We ran AM05 on AlB2-type chromium diboride (+1% (0001) biaxial strain) and found that its computed band gap is 0.00 eV. Experiment gives unstrained CrB2 (P6/mmm) a band gap of 0 eV (a metal, no gap). When Ga2Al5As7 [R3m] is calculated with PET-OMat-S (machine-learned potential), the elastic Debye temperature is 362.8 K. When B8 barium oxide (-1.6% (11-20) biaxial strain) is calculated with HSE06, the volume is 20.1 Å³/atom. We ran PBEsol+DMFT on MnCoS3 [P21/m] and found that its largest lasting moment of a d shell in the paramagnet is 2.399 μB and its largest instantaneous moment of a d shell is 2.838 μB.